Direct gap: calculated and measured

zinc-blende GaP (F-43m). Calculations give 2.79 eV with DFT-HSE06, 1.80 eV with DFT-PBEsol, 2.70 eV with mBJ, 1.59 eV with DFT-PBE and 2.35 eV with DFT-r2SCAN. Measurements give 2.9 eV (smallest direct gap, sphalerite).

K2PdC2 (P-3m1). Calculations give 1.60 eV with DFT-r2SCAN, 1.35 eV with DFT-PBEsol, 1.39 eV with DFT (LDA), 2.29 eV with DFT-HSE06 and 2.00 eV with GW (G0W0@LDA). Measurements give 2.55 eV (smallest direct gap, powder, diffuse reflectance).

trigonal Se (P3221). Calculations give 3.36 eV with PBE0, 0.91 eV with mBJ, 0.45 eV with DFT-PBEsol, 1.28 eV with DFT-r2SCAN and 1.74 eV with GW (G0W0@PBEsol). In the lab it is 1.95 eV (smallest direct gap, at an unstated temperature).

ceria (CeO2) (Fm-3m). Calculations give 1.97 eV with DFT-PBE, 2.07 eV with DFT (LDA), 4.51 eV with PBE0, 2.12 eV with mBJ and 3.67 eV with DFT-HSE06. Experiment gives 3.37 eV (smallest direct gap, fluorite, powder, diffuse reflectance) and 3.27 eV (smallest direct gap, cubic fluorite, powder, UV-vis absorption).

orthorhombic CaTiO3 (Pnma). Calculations give 4.68 eV with PBE0, 2.83 eV with DFT-r2SCAN, 3.39 eV with mBJ, 2.43 eV with DFT-PBEsol and 2.41 eV with DFT-PBE. Measurements give 3.5 eV (smallest direct gap, orthorhombic perovskite, Gamma-Gamma, approximate).

wurtzite-stannite Cu2ZnGeS4. Calculations give 0.53 eV with DFT-PBEsol, 1.82 eV with DFT-HSE06, 1.75 eV with HSEsol, 1.60 eV with mTASK and 0.90 eV with r2SCAN+rVV10. Experiment gives 2.38 eV (smallest direct gap, 300 K, electrolyte electroreflectance).

orthorhombic InS. Calculations give 2.18 eV with GW (G0W0@PBEsol), 2.00 eV with DFT-r2SCAN, 2.29 eV with mBJ, 2.42 eV with DFT-HSE06 and 2.21 eV with GW (G0W0@PBE). Experiment gives 2.58 eV (smallest direct gap, orthorhombic, single crystal, 10 K, optical absorption).

BaHfN2 (P4/nmm). Calculations give 1.69 eV with DFT-r2SCAN, 2.32 eV with DFT-HSE06, 1.30 eV with DFT-PBE, 1.16 eV with DFT (LDA) and 1.14 eV with DFT-PBEsol. Measurements give 2.18 eV (smallest direct gap, 298 K, diffuse reflectance).